formula	space group	case	functional	remark	result	experimental value
NbCrF6	I4/mmm	-	r²SCAN	-	net spin moment 0.38 μB/atom	-
VTaP2	C2	-0.5% biaxial strain in the (001) plane	r²SCAN	-	elastic strain energy 1.075 meV per atom; direction-averaged in-plane stress σ_ip (positive for tension) -2.266 GPa	-
dhcp Al	-	-	GGA-PBEsol	-	D_calc 2.759 g/cm³; ⟨d_NN⟩ 2.824 angstrom; lattice parameter along the a axis 2.824 angstrom; c 9.405 angstrom; mean Al-site bond distance (CN = 12) 2.843 angstrom	Al (Fm-3m): density 2.702 g/cm³ (300 K)
Pd5Hf	F-43m	-	SevenNet-0 (machine-learned potential)	-	lowest zone-center optical phonon frequency (negative if imaginary) -61.00 cm^-1	-
ilmenite TiMgO3	-	at 10 GPa	r²SCAN	-	volume per atom 9.7 Å³ per atom	TiMgO3 (R-3) at ambient pressure: volume 10.26 Å³/atom (diffraction)
Nb2Co3Ga	P63/mmc	-	GGA-PBE	-	net spin moment 0.00 μB/atom	-
Ga5As4Sb	Imm2	+0.5% biaxial strain in the (010) plane	GGA-PBEsol	-	distance from As to its farthest first-shell neighbor 2.482 angstrom; out-of-plane strain ε_⊥ for the (010) orientation -0.254 %	-
ordered Sn0.25Si0.75	P-4m2	+1.2% shear strain between [001] and [100]	MACE-MPA-0 (machine-learned potential)	-	elastic strain energy 0.400 meV per atom; τ_shear 0.447 GPa	-
MoNb	Cmmm	+1.5% biaxial strain in the (100) plane	r²SCAN	-	distance from Mo to its farthest first-shell neighbor 2.825 angstrom; out-of-plane strain ε_⊥ for the (100) orientation -1.113 %	-
CuBr	-	nanosheet, on the lattice of CuI	LDA	-	electron affinity χ 3.44 eV	-
CrCuAg6F12	R-3	-	PBE+U	-	ΔH_f -1.72 eV atom⁻¹	-
fluorite TiO2	-	-	LAK	-	incompressibility 289 GPa	TiO2 (tetragonal): bulk modulus 215 GPa (single crystal, adiabatic, ultrasonic)
Co2LuGeSi	I4mm	-	MACE-MPA-0 (machine-learned potential)	-	ΔH_f -0.69 eV atom⁻¹	-
PtCo4Fe3	Cmmm	-	GGA-PBEsol	-	lattice parameter along the a axis 6.078 angstrom; cell length b 7.855 angstrom; c 3.888 angstrom; D_calc 10.71 g/cm³; ⟨d_NN⟩ 2.431 angstrom; shortest Pt–neighbor distance in the first coordination shell 2.483 angstrom	-
Ta2O5	Cmmm	-	LDA	-	distance from Ta to its farthest first-shell neighbor 2.179 angstrom	-
51R-SiC	R3m	+1.5% biaxial strain in the (0001) plane	r²SCAN	-	out-of-plane strain ε_⊥ for the (0001) orientation -0.250 %	-
ZrSi2O6	C222	at 4 GPa	r²SCAN	-	calculated minimum direct energy gap 5.876 eV	-
Sn2GeSi	P-4m2	-	PBE+D3	doubtful	elastic stiffness coefficient c44 37.58 GPa; ν_H 0.251; H_V (empirical estimate) 4.490 GPa; longitudinal sound speed in the polycrystalline material 4.283 km/s; polycrystalline shear wave velocity 2.469 km/s; elastic-constant Debye temperature T_D 266.3 K	-
phi-AgIn2	I4/mcm	+1.2% biaxial strain in the (100) plane	GGA-PBE	doubtful	elastic strain energy 1.695 meV per atom	-
C15 Au2Na	-	at 5 GPa	SCAN	doubtful	density of states N(E) averaged over approximately E_F ± 0.2 eV 0.209 states/eV per atom	-
HfO2	Pca21	+3% shear strain between [100] and [010]	LAK	-	electron effective mass 1.98 m_e	-
Ru2B3	P63/mmc	-	GGA-PBE	-	volume per atom 9.4 Å³ per atom	volume 9.36 Å³/atom (diffraction)
rhombohedral Ni3S2	-	-	MACE-MPA-0 (machine-learned potential)	-	volume per atom 13.4 Å³ per atom	volume 13.50 Å³/atom (diffraction)
ZrSiC2	P3m1	-	PET-OMat-S (machine-learned potential)	-	incompressibility 155 GPa	-
Ga-jadeite (GaNaSi2O6)	-	+0.75% uniaxial strain along [100]	GGA-PBE	-	lattice parameter along the a axis 9.800 angstrom; cell length b 8.815 angstrom; c 5.349 angstrom; D_calc 3.707 g/cm³; ⟨d_NN⟩ 1.742 angstrom; shortest Na–neighbor distance in the first coordination shell 2.408 angstrom	GaNaSi2O6 (clinopyroxene (beta, low-density form), C2/c): a = 9.553, b = 8.698, c = 5.268 Å (single crystal, 295 K, single-crystal XRD, on the paper's own axes)
BiAgO2	R-3m	+1% biaxial strain in the (0001) plane	GGA-PBE	-	lowest zone-center optical phonon frequency (negative if imaginary) 26.68 cm^-1; average high-frequency dielectric constant 6.402; long-wavelength index of refraction (isotropic average) 2.530; extraordinary minus ordinary refractive index -0.300	-
Al4Te2SeS	P3m1	at 0.5 GPa	LDA	-	volume per atom 25.4 Å³ per atom	-
SbTaS4	Cm	at 4.5 GPa	PBE+D3(BJ)	-	volume per atom 19.4 Å³ per atom	-
NiCaCl5	C2/c	-	GGA-PBEsol	-	ΔH_f -1.29 eV atom⁻¹	-
ZrSSe	-	nanosheet, on the lattice of PtSSe	GGA-PBE	-	calculated VBM–CBM gap 0.44 eV	-
GaS	P-6m2	on the lattice of GaSe	PBE+D3(BJ)	without LO-TO splitting	highest-frequency Γ mode without LO–TO splitting 323 cm^-1	unstrained GaS (β, P63/mmc): highest zone-centre phonon 360.7 cm⁻¹ (293 K, A1g, Raman-active modes, Raman scattering)
BiNaO2	R-3m	-	LDA	-	harmonic mean of the directional hole effective masses 2.563 m_e	-